Calculated properties

Q: What does MACE-MPA-0 (machine-learned potential) give for L12 TiPd3 (space group Pm-3m, #221)?
A: The cell volume per atom is 15.1 Å3/atom.
In the lab, it shows a volume of 13.94 Å³/atom (diffraction).

Task: estimate the hybrid DFT (HSE06) result for CsKS2 (space group Imm2, #44).
Answer: cell volume per atom 39.2 Å3/atom

Task: estimate the rSCAN result for ScIn3N4 (space group P-43m, #215).
Answer: cell volume per atom 15.3 Å3/atom

Task: estimate the DFT (PBEsol) result for Cu7P (space group Fm-3m, #225).
Answer: cell volume per atom 11.4 Å3/atom

Task: estimate the PET-OMat-S (machine-learned potential) result for Si (space group C2/m, #12) (uniaxially strained by +2% along [100]).
Answer: cell volume per atom 21.5 Å3/atom
When unstrained Si (Fd-3m) is measured, the volume is 20.02 Å³/atom (diffraction).

Q: What does r2SCAN+SOC give for MgRh2Zn (space group Fm-3m, #225)?
A: The cell volume per atom is 13.9 Å3/atom.

Q: What does SevenNet-0 (machine-learned potential) give for Pd5Pt (space group Cmmm, #65)?
A: The cell volume per atom is 15.5 Å3/atom.

Q: What does DFT (r2SCAN) give for BaCaBiBr (space group R-3m, #166)?
A: The cell volume per atom is 39.8 Å3/atom.

Task: estimate the DFT-LDA result for BaPtGe3 (space group I4mm, #107).
Answer: cell volume per atom 20.6 Å3/atom
In experiments on BaPtGe3 (I4mm), the volume is 21.31 Å³/atom (293 K, diffraction).

Q: What does DFT (PBEsol) give for Sr3SSe2 (space group P-3m1, #164) (uniaxially strained by +1% along [1-100])?
A: The cell volume per atom is 28.8 Å3/atom.

Q: What does DFT (r2SCAN) give for La2AlZn (space group Cmmm, #65)?
A: The cell volume per atom is 27.1 Å3/atom.

Task: estimate the DFT (PBEsol) result for Ta2NbSn2 (space group P4/mbm, #127).
Answer: cell volume per atom 19.3 Å3/atom

Task: estimate the DFT (PBEsol) result for CuAl2Se3Br (space group Cm, #8).
Answer: cell volume per atom 23.9 Å3/atom

Q: What does r2SCAN+SOC give for Ga5NP4 (space group R3m)?
A: The cell volume per atom is 18.4 Å3/atom.

Task: estimate the DFT (PBEsol) result for stannite Ag2ZnGeS4.
Answer: cell volume per atom 20.9 Å3/atom

Task: estimate the hybrid DFT (HSE06) result for TiTa2Ru (space group F-43m, #216) (at 9 GPa).
Answer: cell volume per atom 15.5 Å3/atom

Q: What does WC give for ScInN2 (space group R-3m, #166) (at 15 GPa)?
A: The cell volume per atom is 11.2 Å3/atom.

Q: What does DFT (PBEsol) give for SrCa5Te6 (space group C2/m)?
A: The cell volume per atom is 32.0 Å3/atom.

Q: What does PET-OMat-S (machine-learned potential) give for Ti2Ru (space group P-3m1, #164)?
A: The cell volume per atom is 15.3 Å3/atom.

Task: estimate the DFT (PBEsol) result for In3Al4SbAs6 (space group Cm, #8).
Answer: cell volume per atom 25.7 Å3/atom

Q: What does DFT (r2SCAN) give for HfZrMoPd (space group P4mm, #99)?
A: The cell volume per atom is 18.3 Å3/atom.

Q: What does DFT (PBEsol) give for Sc2PdAu3 (space group P4mm, #99)?
A: The cell volume per atom is 17.5 Å3/atom.

Task: estimate the r2SCAN+D3(BJ) result for Ca2SnO4 (space group Pnma, #62).
Answer: cell volume per atom 15.3 Å3/atom
As measured, Ca2SnO4 (Pbam) has a volume of 13.02 Å³/atom (diffraction).

Task: estimate the MACE-MPA-0 (machine-learned potential) result for Cd3SSe2 (space group P3m1, #156).
Answer: cell volume per atom 28.9 Å3/atom

Q: What does DFT (PBEsol) give for CdGaPSe (space group R3m, #160)?
A: The cell volume per atom is 23.6 Å3/atom.

Task: estimate the DFT-LDA result for WAu5 (space group Cmmm, #65).
Answer: cell volume per atom 16.4 Å3/atom

Q: What does hybrid DFT (HSE06) give for β-MoNi4?
A: The cell volume per atom is 11.2 Å3/atom.
Experimentally, it has a volume of 11.66 Å³/atom (diffraction).

Task: estimate the DFT (r2SCAN) result for Cd3Al2Te6 (space group R3, #146).
Answer: cell volume per atom 34.5 Å3/atom

Task: estimate the PET-OMAD-S (machine-learned potential) result for Mo (under biaxial strain of +1.6% in the (111) plane).
Answer: cell volume per atom 15.6 Å3/atom
Measurements on unstrained Mo (Im-3m) find a volume of 15.59 Å³/atom (diffraction).

Task: estimate the DFT (r2SCAN) result for MgCN2 (space group R-3m, #166).
Answer: cell volume per atom 10.8 Å3/atom

Task: estimate the PET-OMat-S (machine-learned potential) result for Al4Sb3As (space group Pm-3m).
Answer: cell volume per atom 22.6 Å3/atom

Q: What does r2SCANh give for NaFeO3 (space group R-3, #148)?
A: The cell volume per atom is 10.8 Å3/atom.